Simulation summary

Task: estimate the hybrid DFT (HSE06) result for Ca2SSe [P-6m2].
Answer: calculated lowest direct bandgap 3.776 eV

Q: What does HSE06@PBE give for ordered Sn0.75Ge0.25O [No. 8] (at 3 GPa)?
A: The calculated lowest direct bandgap is 2.304 eV.

Q: What does HSE06@PBE give for KAg2PS4 [No. 121]?
A: The calculated lowest direct bandgap is 3.152 eV.

Q: What does DFT (PBEsol) give for cubic perovskite AgMgF3 (on the lattice of NaMgF3)?
A: The calculated lowest direct bandgap is 2.547 eV.

Task: estimate the hybrid DFT (HSE06) result for CdZnO2 [P3m1] (-2% biaxial strain in the (0001) plane).
Answer: calculated lowest direct bandgap 1.420 eV

Task: estimate the HSE06@PBE result for hafnium orthosilicate [No. 186] (on the lattice of GeSiO4).
Answer: calculated lowest direct bandgap 6.596 eV

Q: What does DFT (PBEsol) give for tin(II) sulfide [No. 62]?
A: The calculated lowest direct bandgap is 0.793 eV.
Experiment gives SnS (Pnma) a smallest direct gap of 1.3 eV (orthorhombic, bulk).

Task: estimate the SCAN result for ordered Sn0.5GeSi1.5N4 [No. 6] (at 10 GPa).
Answer: calculated lowest direct bandgap 3.168 eV

Q: What does DFT (PBE) give for ordered Hf0.5Zr0.5O2 [No. 7] (-4.5% biaxial strain in the (001) plane, other dimensions held)?
A: The calculated lowest direct bandgap is 4.203 eV.

Task: estimate the HSE06@PBE result for In2AlP2Sb [I-4m2] (-0.75% biaxial strain in the (001) plane).
Answer: calculated lowest direct bandgap 0.894 eV

Q: What does PBEsol0 give for ordered AlP0.25As0.75 [No. 38] (on the lattice of Ga4PAs3)?
A: The calculated lowest direct bandgap is 2.816 eV.

Task: estimate the PBEsol+D3(BJ) result for sodium tetrabromogallate [No. 63].
Answer: calculated lowest direct bandgap 3.391 eV

Task: estimate the DFT (PBEsol) result for SrSnO2 [No. 11].
Answer: calculated lowest direct bandgap 1.886 eV

Task: estimate the hybrid DFT (HSE06) result for ordered AlAs0.5Sb0.5 [No. 115].
Answer: calculated lowest direct bandgap 1.426 eV

Task: estimate the revPBE result for GaTaC2 [P63mc].
Answer: calculated lowest direct bandgap 1.156 eV

Task: estimate the r2SCAN0 result for lithium cesium molybdate [No. 216].
Answer: calculated lowest direct bandgap 7.150 eV
As measured, it has an optical gap of 4.2 eV (single crystal, optical absorption edge).